Simulation summary

| Crystal | Symmetry | Case | Theory | Remark | ω_max(Γ) [1/cm] | measured |
|---|---|---|---|---|---|---|
| Nb-Rh-Al compound NbRh2Al | P4/mmm | - | DFT (r2SCAN) | without LO-TO splitting | 340 | - |
| NaCaIrH6 | F-43m | - | MACE-MPA-0 (machine-learned potential) | without LO-TO splitting | 2026 | - |
| LuBa2O3Br | P4/nmm | - | MACE-MPA-0+D3(BJ) (machine-learned potential) | without LO-TO splitting | 572 | - |
| MoIr3 | P63/mmc | +1.5% biaxial strain in the (0001) plane, other dimensions held | hybrid DFT (HSE06) | without LO-TO splitting | 205 | - |
| Mg-Pd-Cu-Ga compound Mg3Pd2CuGa3 | P-62m | - | PET-OMat-S (machine-learned potential) | without LO-TO splitting | 264 | - |
| TaRu2Si | P4/mmm | - | PET-OMAD-S (machine-learned potential) | without LO-TO splitting | 366 | - |
| NbRh3 | Pm-3m | -1% biaxial strain in the (111) plane | DFT-PBEsol | without LO-TO splitting | 239 | - |
| Mg2Rh3In | Cmmm | -1.5% uniaxial strain along [100] | DFT-PBEsol | without LO-TO splitting | 318 | - |
| Ga2AlBAs4 | P3m1 | on the lattice of Ga2AlBP4 | PET-OMat-S (machine-learned potential) | without LO-TO splitting | 655 | - |
| AlGa2BSb4 | P3m1 | - | hybrid DFT (HSE06) | without LO-TO splitting | 547 | - |
| Sn3HfSSe7 | P3m1 | (0001) in-plane biaxial strain of +2.4%, no out-of-plane cell relaxation | rVV10 | without LO-TO splitting | 270 | - |
| cadmium diphosphide | I4_122 | - | DFT (r2SCAN) | without LO-TO splitting | 446 | CdP2 (P43212): highest zone-centre phonon = 465.7 cm⁻¹ (single crystal, infrared reflectance) |
| Cr3Co4Ge2 | P-3m1 | - | PET-OMat-S (machine-learned potential) | without LO-TO splitting | 265 | - |
| HfIrSb (hafnium iridium antimonide) | F-43m | at the lattice parameters of TiIrSb | DFT (r2SCAN) | without LO-TO splitting | 204 | - |
| sodium hexafluoroniobate(V) | Fm-3m | - | hybrid DFT (HSE06) | without LO-TO splitting | 699 | - |
| Ti-Mo-Zn compound TiMoZn4 | P4/mmm | - | hybrid DFT (HSE06) | without LO-TO splitting | 234 | - |
| HgAg2GeSe4 | I-42m | - | PET-OMAD-S (machine-learned potential) | without LO-TO splitting | 271 | - |
| NaH3N3C3O3Cl | R3m | (0001) in-plane biaxial strain of -2.25%, no out-of-plane cell relaxation | DFT-PBEsol | without LO-TO splitting | 3097 | - |
| Pt2Mo-type Ni2V | - | -1.6% equibiaxial strain in (010) | DFT-PBEsol | without LO-TO splitting | 286 | - |
| Ni-Cu compound NiCu4 | I4/m | at the lattice parameters of TiCu4 | DFT-PBEsol | without LO-TO splitting | 202 | - |
| ordered Sr0.5Ca0.5Bi2O4 | Cm | (100) in-plane biaxial strain of +2.4%, no out-of-plane cell relaxation | r2SCAN+D3(BJ) | without LO-TO splitting | 685 | - |
| lithium tetraselenophosphate | I-42m | - | DFT (LDA) | without LO-TO splitting | 430 | - |
| GeZr2S3Se3 | P3m1 | -1.5% equibiaxial strain in (10-10) | rVV10 | without LO-TO splitting | 320 | - |
| Cr-Fe-Al compound Cr2FeAl | Pmmm | - | PET-OMat-S (machine-learned potential) | without LO-TO splitting | 408 | - |